DFT results

TiSi2O6 in C2
functional: PBE
remark: doubtful
effective mass of electrons: 4.66 m0

CrTiTaN3 in P-3m1
functional: PET-OMat-S (machine-learned potential)
remark: without LO-TO splitting
highest optical phonon frequency at Γ: 561 cm^-1

MgSiN2 in P3m1
functional: PBEsol
volume: 10.9 A^3/atom

CrB-type YGe
functional: PET-OMat-S (machine-learned potential)
volume: 23.0 A^3/atom

Ga6AlAs6Sb in Cm, +0.8% biaxial strain in the (001) plane
functional: PET-OMat-S (machine-learned potential)
energy difference ΔE with respect to the unstrained lattice: 1.132 meV per atom
average of the two in-plane principal stresses (tension taken as positive): 0.890 GPa

zinc-blende AlSb
functional: PBEsol
static relative permittivity: 13.3
experiment: static permittivity 12.04

HfNi2 in I4/mmm
functional: PET-OMat-S (machine-learned potential)
volume: 14.1 A^3/atom
experiment: HfNi2 (Fd-3m): volume 13.72 Å³/atom (diffraction)

GaAl7P8 in Pm, +1% uniaxial strain along [010]
functional: r2SCAN
computed minimum direct band gap: 2.044 eV